Task: estimate the r2SCAN result for AlB2-type MgB2 [P6/mmm].
Answer: elastic stiffness coefficient c13 39.06 GPa, elastic stiffness coefficient c33 276.9 GPa, elastic stiffness coefficient c44 75.38 GPa, Hill-averaged Poisson ratio 0.173, polycrystalline longitudinal sound velocity 11.06 km/s and polycrystalline transverse sound velocity 6.954 km/s
When it is measured, the Poisson's ratio is 0.183 (ceramic, resonant ultrasound spectroscopy).